CrB-type ScSi(010) [Cmcm, #63] by RPBE (remark: on (010), next to Sc and Si) → barrier to splitting gaseous N2 in RPBE 0.84 eV, barrier to splitting adsorbed N2 in RPBE 1.17 eV, transition-state energy for splitting N2 in RPBE 0.84 eV, energy of N2's fragments side by side in RPBE -1.30 eV
gamma-CuMoO4 [P-1, #2] by HSE → volume 13.1 Å³/atom [measured: volume = 12.68 Å³/atom (diffraction)]
FeCo4Al3 [P4/mmm], (110) surface by r²SCAN → adsorption energy of whole NH3 in r2SCAN -0.78 eV
Ni6InTe2 [I-4m2] by r²SCAN → volume 15.9 Å³/atom
(C5H9N4)(CH3O3S)·H2O [P-1, #2] by r2SCAN+rVV10 → shear modulus 4 GPa, Young's modulus 12 GPa
SrMgF4 [P21, #4] by r²SCAN → bulk modulus 74 GPa
CdAl4As4S [R3m], (11-20) surface by the study of adsorption in HSE06 (starting from r2SCAN's structures) → adsorption energy of O by HSE06 0.34 eV, adsorption energy of S by HSE06 -0.09 eV, adsorption energy of O less that of S by HSE06 0.43 eV
Ti2Zn3Al3 [Pmmm, #47] by r2SCAN+rVV10 → density 5.23 g/cm³, energy above competing phases -6 meV/atom, cohesive energy 3.66 eV/atom, states at Fermi level 0.35 per eV per atom
CaSiP2 [P41212, #92], P-site C by r2SCAN, against HSE06's band edges → defect's donor level, below the conduction-band bottom 1.08 eV, defect's acceptor level, above the valence-band top 0.64 eV, defect's deepest level, from the nearer band edge 0.64 eV
Zr4GeC2(023) [Cmcm, #63] by r2SCAN+rVV10 → surface energy 2.21 J/m2
Ir2Al3(015) [Immm, #71] by r²SCAN → surface energy 1.70 J/m2
Ta6C5 [C2/m] by r²SCAN → shear modulus 183 GPa, Young's modulus 452 GPa